According to DFT-PBEsol, Sn2OF5 (C2/m) has a volume of 14.4 Å³ per atom. Measurements on it find a volume of 14.19 Å³/atom (293 K, diffraction).
According to DFT-PBEsol, defect chalcopyrite cadmium gallium telluride has a volume of 31.3 Å³ per atom. In experiments on it, the volume is 31.32 Å³/atom (diffraction).